Simulation summary

formula; symmetry; theory; cell volume per atom [Å³ per atom]; observed
alpha-PbO₂; -; DFT (r2SCAN); 13.7; volume = 13.49 Å³/atom (diffraction)
CaLa₂S₄; Pbam; DFT (r2SCAN); 25.9; -